DFT results

Cs₄H₄S₂TeSe (#8) by r2SCAN -> effective mass of electrons 0.50 m_0
InSb₂O₄Br (#123) by PBEsol -> enthalpy of formation -1.38 eV per atom
beta-nickel monoaluminide, under +2.25% shear between [001] and [110] by HSE06 -> minimum optical phonon frequency ω_min at the Γ point (imaginary modes negative) 276.8 cm-1
CrFeCoSn (#216) by LDA -> theoretical VBM–CBM gap 0.00 eV
AlInW2O8 (P-3m1) by r2SCAN -> atomic volume 16.4 Å3/atom
rock-salt indium nitride (#225), +1% strain applied along the [111] axis by PBEsol -> atomic volume 12.6 Å3/atom; vs measured: unstrained InN (P63mc): volume 15.39 Å³/atom (diffraction)
SrZnSO₅ (#15) by HISS (remark: without LO-TO splitting) -> highest-frequency Γ mode without LO–TO splitting 890 cm-1
Zn₂STe (#156), +3% strain applied along the [112̄0] axis by HSE06 -> theoretical VBM–CBM gap 1.23 eV; vs measured: unstrained ZnS0.5Te0.5 (alloy): band gap 2.36 eV
TaNiCuZn (#216) by PET-OMat-S (machine-learned potential) -> VRH shear modulus G 44.60 GPa, E_Hill 122.9 GPa, elastic constant C11 189.9 GPa, elastic constant C12 157.3 GPa, elastic constant C44 85.05 GPa, Poisson's ratio (Hill) 0.378
Zn₂SeTe (#123) by vdW-DF2 -> DOS within ~0.2 eV of E_F 0.533 states/eV per atom, mean Fermi speed 4.090 10⁵ m/s, VRH shear modulus G 24.06 GPa, E_Hill 62.44 GPa, elastic constant C11 80.70 GPa, elastic constant C12 36.63 GPa
Cd₄MgS₄Se (#160) by SG4 -> enthalpy of formation -0.69 eV per atom
ZnSc₂SnN₄ (#82) by SCAN0 -> theoretical smallest direct gap 4.748 eV